Computed values

trigonal ordered GaTe0.25Se0.75 [P3m1] by DFT-LDA (remark: without LO-TO splitting) => highest Γ-point phonon frequency 304 cm^-1
L10 CoNi [P4/mmm] by r²SCAN (remark: without LO-TO splitting) => highest Γ-point phonon frequency 277 cm^-1
NiSe [P42/mmc], -3% uniaxial strain along [001] by GGA-PBEsol (remark: without LO-TO splitting) => highest Γ-point phonon frequency 320 cm^-1
hcp Cd [P63/mmc] by AM05 (remark: without LO-TO splitting) => highest Γ-point phonon frequency 96 cm^-1
tetragonal Ba3TaTi2O9 [P4/mmm] by SevenNet-l3i5 (machine-learned potential) (remark: without LO-TO splitting) => highest Γ-point phonon frequency 587 cm^-1
monoclinic KLiMn3O6 [C2] by SevenNet-0+D3(BJ) (machine-learned potential) (remark: without LO-TO splitting) => highest Γ-point phonon frequency 582 cm^-1
cubic indium bismuthide (InBi) [Fm-3m] by r²SCAN (remark: without LO-TO splitting) => highest Γ-point phonon frequency 89 cm^-1
A15 Ti3Au, biaxially strained by +1.6% in the (001) plane, cell otherwise fixed by r²SCAN (remark: without LO-TO splitting) => highest Γ-point phonon frequency 309 cm^-1
Ba4Zr3SnO12 [P4/mmm], +1% biaxial strain in the (001) plane by GGA-PBEsol (remark: without LO-TO splitting) => highest Γ-point phonon frequency 733 cm^-1
zinc blende Sn0.5Ge0.5 by GGA-PBE (remark: without LO-TO splitting) => highest Γ-point phonon frequency 218 cm^-1
K2Se3 [Cmc21] by DFT-LDA (remark: without LO-TO splitting) => highest Γ-point phonon frequency 234 cm^-1
Ga2SeS, sheet by r²SCAN (remark: without LO-TO splitting) => highest Γ-point phonon frequency 349 cm^-1
SiSn [R-3m], +2% biaxial strain in the (11-20) plane, other dimensions held by GFN1-xTB (tight binding) (remark: without LO-TO splitting) => highest Γ-point phonon frequency 447 cm^-1
monoclinic PtNi3Ge2Si2 [Pm] by MACE-MPA-0 (machine-learned potential) (remark: without LO-TO splitting) => highest Γ-point phonon frequency 365 cm^-1
trigonal GeSb2O6 [P-31m] by MACE-MPA-0 (machine-learned potential) (remark: without LO-TO splitting) => highest Γ-point phonon frequency 597 cm^-1
rhombohedral GaTaC2 [R3m], same cell size and shape as GaVC2 by MACE-MPA-0 (machine-learned potential) (remark: without LO-TO splitting) => highest Γ-point phonon frequency 641 cm^-1
zinc(II) oxide (ZnO) by PET-MAD-S 1.6+D3(BJ) (machine-learned potential) (remark: without LO-TO splitting) => highest Γ-point phonon frequency 552 cm^-1 [measured: highest zone-centre phonon 552 cm⁻¹ (the silent B1 mode, at 10 K, by inelastic neutron scattering, on a single crystal)]
rhombohedral V2Re3CoGa2 [R3m] by MACE-MPA-0 (machine-learned potential) (remark: without LO-TO splitting) => highest Γ-point phonon frequency 242 cm^-1
SrAl2PbO6 [Imm2] by MACE-MPA-0 (machine-learned potential) (remark: without LO-TO splitting) => highest Γ-point phonon frequency 674 cm^-1
wurtzite GaAs [P63mc] by GGA-PBEsol (remark: without LO-TO splitting) => highest Γ-point phonon frequency 268 cm^-1 [measured: GaAs (P63mc): highest zone-centre phonon 267 cm⁻¹ (nanostructure, Raman scattering at room temperature)]
tetragonal BiCuSeO [P4/nmm] by PET-OMat-S+D3(BJ) (machine-learned potential) (remark: without LO-TO splitting) => highest Γ-point phonon frequency 431 cm^-1
tetragonal BaCaHf2O6 [I-42m] by SevenNet-0 (machine-learned potential) (remark: without LO-TO splitting) => highest Γ-point phonon frequency 781 cm^-1
orthorhombic Co2IrAl [Immm] by PET-OMat-S (machine-learned potential) (remark: without LO-TO splitting) => highest Γ-point phonon frequency 370 cm^-1
tetragonal WCoAl2 [P4/mmm] by GGA-PBEsol (remark: without LO-TO splitting) => highest Γ-point phonon frequency 376 cm^-1
wurtzite AlN [P63mc], on the lattice of GaN by DFT-LDA (remark: without LO-TO splitting) => highest Γ-point phonon frequency 668 cm^-1 [measured: AlN (F-43m): highest zone-centre phonon 646 cm⁻¹ (film, infrared spectroscopic ellipsometry)]
alpha-quartz silicon dioxide by non-SCC DFTB (tight binding) (remark: without LO-TO splitting) => highest Γ-point phonon frequency 1178 cm^-1 [measured: highest zone-centre phonon 1157 cm⁻¹ (1.5 K, infrared reflectivity fit)]
trigonal ordered Sn0.5Si0.5C [P3m1], biaxially strained by -2.25% in the (0001) plane, cell otherwise fixed by GGA-PBEsol (remark: without LO-TO splitting) => highest Γ-point phonon frequency 830 cm^-1
MgS [F-43m] by SevenNet-0+D3(BJ) (machine-learned potential) (remark: without LO-TO splitting) => highest Γ-point phonon frequency 310 cm^-1 [measured: MgS (Fm-3m): highest zone-centre phonon 240 cm⁻¹ (infrared spectroscopy)]
trigonal ordered AlSe0.625S0.375 [P3m1] by PET-OMat-S+D3(BJ) (machine-learned potential) (remark: without LO-TO splitting) => highest Γ-point phonon frequency 469 cm^-1
wurtzite Si0.5Ge0.5, +2.4% axial strain along [11-20] at fixed cross-section by Tersoff (force field) (remark: without LO-TO splitting) => highest Γ-point phonon frequency 437 cm^-1 [measured: Si0.5Ge0.5 (diamond-type random alloy, Fd-3m): highest zone-centre phonon 490 cm⁻¹ (film, 300 K, Raman scattering)]
rhombohedral CdInAlO4 [R3m], same cell size and shape as MgInAlO4 by PBEsol+U (remark: without LO-TO splitting) => highest Γ-point phonon frequency 828 cm^-1
rhombohedral MgNiO2 [R-3m] by GGA-PBE (remark: without LO-TO splitting) => highest Γ-point phonon frequency 522 cm^-1